1. InGa3O6 in Cm, at 4.5 GPa: PBE theoretical minimum direct band gap 2.026 eV [expt.: In0.5Ga1.5O3 (alloy, monoclinic beta-Ga2O3 type (dominant), C2/m): band gap = 4.55 eV (film)]
2. IrNiSi2 in Pmm2, +2% biaxial strain in the (001) plane: optB88-vdW theoretical band gap 0.0 eV
3. CaCd2As2 in P-3m1: PBEsol+D3 volume 23 Å3/atom [expt.: volume = 23.99 Å³/atom (diffraction)]
4. h-BN in P63/mmc, +3% biaxial strain in the (0001) plane, other dimensions held: GW (G0W0 from PBEsol) theoretical minimum direct band gap 4.767 eV [expt.: BN (hexagonal (layered), P63/mmc): smallest direct gap = 6.42 eV (film, 300 K, photocurrent excitation spectroscopy)]
5. TiVMn in Imma: MACE-MPA-0 (machine-learned potential) Voigt–Reuss–Hill shear modulus 65.32 GPa, Young's modulus (Voigt–Reuss–Hill average) 175.0 GPa, Poisson's ratio ν_H in the Hill approximation 0.339, longitudinal wave speed c_L in a polycrystal 6.626 km/s, v_t (polycrystal) 3.267 km/s, elastic-constant Debye temperature T_D 454.1 K
6. graphite (C) in P63/mmc, -0.5% biaxial strain in the (0001) plane: GFN1-xTB (tight binding) volume 8 Å3/atom [expt.: unstrained C (P63/mmc): volume = 8.82 Å³/atom (diffraction)]
7. TaMoB4 in Pmmm: MACE-MPA-0 (machine-learned potential) heat of formation -0.5 eV per atom
8. Sn5SSeTe3 in I4mm: CHGNet 0.3.0 (machine-learned potential) volume 31 Å3/atom
9. FePtNi4 in P3m1, +1% biaxial strain in the (0001) plane: PBEsol volume 12 Å3/atom
10. face-centered cubic iridium: PBEsol density of states within about 0.2 eV of the Fermi energy 0.919 states/eV per atom, mean Fermi speed 7.843 10⁵ m/s, Voigt–Reuss–Hill shear modulus 243.8 GPa, Young's modulus (Voigt–Reuss–Hill average) 605.2 GPa, elastic stiffness constant C11 648.7 GPa, elastic stiffness constant C12 259.8 GPa [expt.: shear modulus = 209.86 GPa, Young's modulus = 530 GPa, C11 = 580 GPa (single crystal, 300 K), C12 = 242 GPa (single crystal, 300 K)]
11. Li2CuSb in F-43m: WC (remark: without LO-TO splitting) highest-frequency Γ mode without LO–TO splitting 377 cm^-1
12. In2GaPAs2 in Cm: PBEsol volume 25 Å3/atom
13. WMo3S3Se5 in P3m1, -1.2% biaxial strain in the (0001) plane: PBE+D3(BJ) (remark: doubtful: the gap is so narrow that the bands may be inverted) hole effective mass (harmonic mean over directions) 1.090 m_e
14. CuPt-ordered InGaP2: r2SCAN bulk modulus 76 GPa
15. Zr3CN in R3c, +2% biaxial strain in the (0001) plane: PBEsol density of states within about 0.2 eV of the Fermi energy 0.763 states/eV per atom, E_strain 13.71 meV/atom, ⟨σ_∥⟩ (tension positive) 7.501 GPa
16. SrHfTe6, sheet, +1% biaxial strain in its plane: PBE density of states within about 0.2 eV of the Fermi energy 0.389 states/eV per atom
17. Nb2O3Se in P3m1, +3% biaxial strain in the (0001) plane: PBE+D3(BJ) density of states within about 0.2 eV of the Fermi energy 0.994 states/eV per atom, E_strain 30.72 meV/atom, ⟨σ_∥⟩ (tension positive) 11.29 GPa
18. cubic double perovskite CoPb2TeO6: revPBE (remark: not the ground state) total magnetic moment per atom 0.3 Bohr magnetons per atom
19. RbLiS in P63/mmc, on the lattice of KLiS: PBEsol Voigt–Reuss–Hill shear modulus 23.84 GPa, Young's modulus (Voigt–Reuss–Hill average) 60.17 GPa, elastic stiffness constant C11 76.25 GPa, elastic stiffness constant C12 24.51 GPa, elastic stiffness constant C13 31.26 GPa
20. CuSnO2, free-standing 2D crystal, +2% uniaxial strain along a shortest lattice vector, other dimensions held: PET-MAD-S 1.6 (machine-learned potential) E_strain 3.459 meV/atom, 2D uniaxial stress σ (positive in tension) 1.499 N/m
21. Fe6CuNi in P4/mmm: MACE-MPA-0 (machine-learned potential) volume 12 Å3/atom
22. In3Al2As5 in Cm: PBEsol volume 26 Å3/atom
23. ReVS4 in P-6m2: LDA (VWN) density of states within about 0.2 eV of the Fermi energy 0.872 states/eV per atom
24. InGaN2 in P-4m2, +1.8% shear strain between [110] and [001]: PBEsol lowest zone-centre optic mode frequency (negative when imaginary) 146.0 cm^-1